Benchmark for ErTiSi (P4/nmm)

### Lattice constant c
| source | value | notes |
|---|---|---|
| DFT-PBEsol | 7.528 Å | calculated |
| expt. | 7.48 Å | powder X-ray diffraction |

### Lattice constant a
| source | value | notes |
|---|---|---|
| DFT-PBEsol | 3.982 Å | calculated |
| expt. | 4.003 Å | powder X-ray diffraction |